| Formula | Space group | System | Functional | Result | measured |
|---|---|---|---|---|---|
| WMoO6 | - | sheet, +2.4% biaxial strain in its plane | PET-OMAD-S (machine-learned potential) | energy relative to the unstrained cell 18.33 meV/atom; mean in-plane stress, positive in tension 6.767 N/m | - |
| Pd₂Si (palladium silicide) | #225 | under biaxial strain of +1.5% in the (001) plane, other dimensions fixed | PET-OMat-S (machine-learned potential) | energy relative to the unstrained cell 6.971 meV/atom; mean in-plane stress, positive in tension 4.564 GPa | - |
| ZrWN2 | R-3m | - | PBEsol | density of states within about 0.2 eV of the Fermi level 0.454 states/eV per atom; mean Fermi velocity 6.313 10⁵ m/s | - |
| B₂NP | #187 | - | LDA | shear modulus (Hill average) 49.73 GPa; Young's modulus (Hill average) 127.0 GPa; elastic constant C11 480.5 GPa; elastic constant C12 223.9 GPa; elastic constant C13 1.25 GPa; elastic constant C33 32.18 GPa | - |
| ZnCd₂MgSe₄ | #160 | with the lattice vectors of MgCd₂ZnS₄ | LDA | computed smallest direct gap 1.140 eV | - |
| SnSi₄C₅ | #160 | P = 3 GPa | PBE | lowest optical phonon at the zone centre (negative if imaginary) 99.44 cm⁻¹ | - |
| CsGeBr₃ (cesium germanium bromide) | #221 | with the lattice vectors of CsSnBr₃ | TASK | hole mass (harmonic mean over directions) 0.161 m_e | - |
| GaS | - | sheet, +2.4% biaxial strain in its plane | HSEsol | computed smallest direct gap 2.778 eV | - |
| rock-salt titanium carbide | - | - | rSCAN | volume 10.1 Å³ per atom | volume 10.13 Å³/atom (diffraction) |
| Zn₅CdS₆ | #156 | P = 1.5 GPa | LDA | computed smallest direct gap 1.431 eV | - |
| LaLuO₃ (lanthanum lutetium oxide) | #12 | +2% uniaxial strain parallel to [100] | r2SCAN | energy relative to the unstrained cell 1.705 meV/atom; uniaxial stress, positive in tension 2.025 GPa | - |
| Ga₃AsSb₂ | #8 | Cm-ordered | PBEsol | volume 26.6 Å³ per atom | - |
| trigonal Se | P3221 | -1.5% uniaxial strain along [11-20] | PBE+D3(BJ) | lowest optical phonon at the zone centre (negative if imaginary) 126.8 cm⁻¹ | - |
| IrRuO₄ | #65 | -2.25% (100) biaxial strain | vdW-DF2 | density of states within about 0.2 eV of the Fermi level 0.508 states/eV per atom; energy relative to the unstrained cell 21.75 meV/atom; mean in-plane stress, positive in tension -14.27 GPa | - |
| FePdAs2Se2 | P21 | at 2.5 GPa | PBEsol | lattice constant a 5.815 Å; lattice constant b 5.812 Å; lattice constant c 5.832 Å; density 7.920 g/cm³; mean distance to the nearest neighbour 2.343 Å; shortest distance from Fe to its first shell of neighbours 2.289 Å | - |
| AlGa₃Sb₄ | #160 | - | PBEsol | lattice constant a 4.335 Å; lattice constant c 42.43 Å; density 5.216 g/cm³; mean distance to the nearest neighbour 2.650 Å | - |